DFT results

MACE-MPA-0 (machine-learned potential) predicts that GeTiO3 (Pm-3m) has a longitudinal sound velocity vl (polycrystalline) of 7.060 km s⁻¹, a polycrystalline transverse sound velocity of 3.550 km s⁻¹ and a Debye temperature from elastic constants of 521.1 K.
DFT-PBE gives marcasite FeS2 (+1.6% uniaxial strain along [001]) a volume of 13.7 A^3/atom. Experiment gives unstrained FeS2 (Pnnm) a volume of 13.61 Å³/atom (diffraction).
DFT-r2SCAN gives LiNiInF6 (P-31c) a calculated band gap on the k-point mesh, which may exceed the true gap (0 if below 0.1 eV) of 3.23 eV.
BLYP gives gamma-CuBr (+1.6% uniaxial strain along [110]) a ΔE vs. the undeformed cell of 0.621 meV/atom and a uniaxial stress σ (positive in tension) of 0.470 GPa.
DFT-PBEsol predicts that CeTl3F6 (Fm-3m) (at 2 GPa) has a magnetization M of 0.08 μ_B/atom.
PET-MAD-S 1.6 (machine-learned potential) predicts that rock-salt BaS (Fm-3m) (+1% uniaxial strain along [001]) has a ΔE vs. the undeformed cell of 0.931 meV/atom and a uniaxial stress σ (positive in tension) of 0.879 GPa.
DFT-r2SCAN gives WMo3N2 (P-4m2) (P-4m2 order with 50% unlike pairs) a D(E) averaged from about 0.4 eV below to about 0.4 eV above EF of 0.597 states/eV per atom and a relative energy vs. Pmm2 ordering of -0.780 meV/atom.
CHGNet 0.3.0 (machine-learned potential) predicts that TlLa3 (Pm-3m) (-1.2% biaxial strain in the (001) plane) has a ΔE vs. the undeformed cell of 0.227 meV/atom and a ⟨σ∥⟩ (tension positive) of -0.123 GPa.